{"formula": "ordered Zr0.5Ti0.5O2", "sg": "Pmmm", "xc": "DFT (r2SCAN)", "computed bandgap energy [eV]": 2.28, "experimental value": "Zr0.5Ti0.5O2 (alloy, Pbcn): band gap 3.65 eV (diffuse reflectance at room temperature)"}
{"formula": "Na4BaAs2", "sg": "R-3m", "case": "+3% (10-10) biaxial strain", "xc": "DFT (r2SCAN)", "computed bandgap energy [eV]": 0.93}
{"formula": "cadmium selenide (CdSe)", "sg": "Fm-3m", "case": "+1.5% strain applied along the [001] axis", "xc": "hybrid DFT (HSE06)", "remark": "doubtful", "computed bandgap energy [eV]": 0.31, "experimental value": "unstrained CdSe (phase not stated): band gap 1.74 eV (bulk, direct)"}
{"formula": "IrNiCu2", "sg": "C2/m", "case": "+2% biaxial strain in the (100) plane", "xc": "SCAN+rVV10", "computed bandgap energy [eV]": 0.00}
{"formula": "Mg4CdSnS6", "sg": "P2/m", "xc": "SCAN0", "computed bandgap energy [eV]": 2.12}
{"formula": "InGa6As5Bi2", "sg": "Imm2", "xc": "DFT (PBEsol)", "computed bandgap energy [eV]": 0.00}
{"formula": "HfS3", "sg": "P21/m", "case": "+1.5% uniaxial strain along [100]", "xc": "SCAN0", "computed bandgap energy [eV]": 2.81, "experimental value": "unstrained HfS3 (ZrSe3 type, P21/m): optical gap 1.95 eV (diffuse reflectance spectroscopy)"}
{"formula": "Nb10Mo", "sg": "C2/m", "case": "at 8 GPa", "xc": "DFT (PBEsol)", "computed bandgap energy [eV]": 0.00}
{"formula": "Pb2CdZnSe4", "sg": "P3m1", "xc": "PBE0", "computed bandgap energy [eV]": 2.21}
{"formula": "NaGdRuH6", "sg": "F-43m", "xc": "DD-RSH-CAM", "computed bandgap energy [eV]": 4.70}
{"formula": "Zr4MoCN4", "sg": "Imm2", "xc": "DFT (PBEsol)", "computed bandgap energy [eV]": 0.00}
{"formula": "C4H5N3O2", "sg": "P1", "case": "uniaxial [100] strain of +3%, laterally clamped", "xc": "DSH", "computed bandgap energy [eV]": 5.27}